According to DFT-r2SCAN, Ba1 Ni1 Sn2 in Cmcm has a Debye characteristic temperature from elastic data of 241.7 K.
According to DFT-PBEsol, Ruddlesden-Popper Ba₂SnO₄ has a volume of 16.2 Å^3/atom. Experimentally, it has a volume of 16.17 Å³/atom (diffraction).
According to PET-OMat-S (machine-learned potential), C1 N3 Ti2 V2 in Cmmm (+2.4% uniaxial deformation along [001]) has a volume of 9.4 Å^3/atom.
According to DFT-r2SCAN, Nb1 P2 in C2/m ((001) plane strained biaxially by +1%) has an a-axis lattice constant of 8.960 Å, a b of 3.327 Å, a c-axis lattice parameter of 7.537 Å, a crystallographic density Dx of 5.259 g/cc, an avg. NN distance rNN of 2.471 Å and a shortest center-to-vertex distance in the P coordination polyhedron of 2.205 Å. Measurements on unstrained Nb1 P2 (C2/m) find a density of 5.392 g/cm³ (X-ray).
According to DFT-PBEsol, Hf2 Pt1 Si2 in C2/m has an electronic density of states near the Fermi level (within about 0.2 eV) of 0.444 states/eV per atom, a Hill shear modulus of 74.32 GPa, an E_Hill of 196.2 GPa, a Poisson's ratio (Voigt–Reuss–Hill average) of 0.320, a longitudinal wave velocity of the polycrystalline aggregate of 4.771 km s⁻¹ and an aggregate shear-wave velocity VS of 2.456 km s⁻¹.
At the DFT-PBEsol level, Co3 Ni1 Pt2 in P3m1 (constrained to the Ru₃Pt₂Ni lattice) shows a total magnetic moment per atom of 1.13 μB/atom.
According to rVV10, C₇H₁₁NO₅ in P1̄ (+2% uniaxial deformation along [010]) (remark: doubtful) has a direction-averaged hole mass mh (harmonic mean) of 8.206 m_e.
At the M08-HX level, Cs1 Hg1 Se3 Y1 in Cmcm (+0.75% uniaxial deformation along [010]) shows a calculated smallest valence-to-conduction band gap at the same k-point of 4.575 eV. When unstrained Cs1 Hg1 Se3 Y1 (orthorhombic, Cmcm) is measured, the band gap is 2.54 eV (single crystal, (001) face, measured on (001) crystal face).
At the HSE06+D3 level, Ge1 H4 I3 N1 in R3 shows a volume of 25.0 Å^3/atom.
At the DFT-HSE06 level, Mg3 Ni4 Sr2 Zn3 in P2/m shows an electronic density of states near the Fermi level (within about 0.4 eV) of 0.388 states/eV per atom.
At the PBEsol+SOC level, NbTa2Fe3 in P4/mmm shows a total magnetic moment per atom of 0.45 μB/atom.
At the PBEsol+D3(BJ) level, Ag1 Al5 Cu4 in P4/mmm (+2.4% uniaxial deformation along [110]) shows an electronic density of states near the Fermi level (within about 0.2 eV) of 0.318 states/eV per atom.
At the PET-OMat-S (machine-learned potential) level, Al1 Pd1 Zn2 in P6₃/mmc shows a formation energy from the elements of -0.41 eV/atom.
According to DFT (LDA), C1 S2 in Cmce (remark: doubtful: it relaxed to a cell whose proportions differ from the given one's by over 8%) has a volume of 21.8 Å^3/atom.
According to DFT-PBEsol, Al1 Ge4 Ni3 Y2 in P4̄m2 has a compression modulus of 124 GPa.
At the DFT-PBEsol level, Mg1 Sn3 in Pm3̄m (remark: without LO-TO splitting) shows a highest Γ-point phonon frequency of 151 cm^-1.
According to DFT-PBEsol, Co5 Fe1 Li2 in I4/mmm has a volume of 10.6 Å^3/atom.
According to TASK, C₁₂H₁₂S₄ in P2₁/c (P = 1 GPa) has a direction-averaged hole mass mh (harmonic mean) of 0.808 m_e.
At the DFT-PBEsol level, MoAu3Ni in C2/c shows a formation energy from the elements of 0.20 eV/atom.
At the optB88-vdW level, Hg1 N3 in P2₁/c (P = 1 GPa) shows a direction-averaged hole mass mh (harmonic mean) of 0.766 m_e.
At the DFT-PBEsol level, As1 H4 Rb1 in C2 shows a volume of 17.2 Å^3/atom.
According to DFT-r2SCAN, Bi1 Mg1 S1 Se1 in R3m has a formation energy from the elements of -0.70 eV/atom.
According to MS2, Heusler VNi₂Al has a volume of 11.9 Å^3/atom.
According to DFT-r2SCAN, In5Ga3N8 in C2/m (remark: doubtful: two programs disagree under PBEsol) has a formation energy from the elements of 0.04 eV/atom.